{"compound": "Pb3ZnS3Se", "space_group": "R3m", "system": "at the lattice parameters of SnPb3S3Se", "method": "HSE06", "remark": "doubtful: a control may not isolate what it is meant to, or may not be quite as described", "calculated smallest direct gap [eV]": 1.204}
{"compound": "SnCs2H6", "space_group": "Fm-3m", "method": "AM05", "remark": "doubtful: it includes the strain energy of another functional's geometry", "energy of formation [eV per atom]": -0.15}
{"compound": "Al2GaInP4", "space_group": "P-4m2", "method": "r2SCAN", "energy of formation [eV per atom]": -0.58}
{"compound": "ordered Ta5Si0.5Ge0.5", "space_group": "C2/m", "method": "HSE06", "energy of formation [eV per atom]": -0.19}
{"compound": "Mg2Zn3Se5", "space_group": "R3m", "method": "PBEsol", "bulk modulus [GPa]": 57}
{"compound": "2H-AlAgO2", "system": "shear strain of +1.12% between the [11-20] and [0001] directions", "method": "r2SCAN", "remark": "without LO-TO splitting", "top optical phonon [cm⁻¹]": 807, "experimental value": "unstrained AlAgO2 (3-layer polytype, R-3m): highest zone-centre phonon 711 cm⁻¹ (powder, Raman)"}
{"compound": "InAl3Sc4O12", "space_group": "P-1", "method": "HSE06", "energy of formation [eV per atom]": -3.18}
{"compound": "GaIn3P2As2", "space_group": "Amm2", "system": "shear strain of +2.25% between the [100] and [010] directions", "method": "evGW@r2SCAN", "calculated smallest direct gap [eV]": 0.835}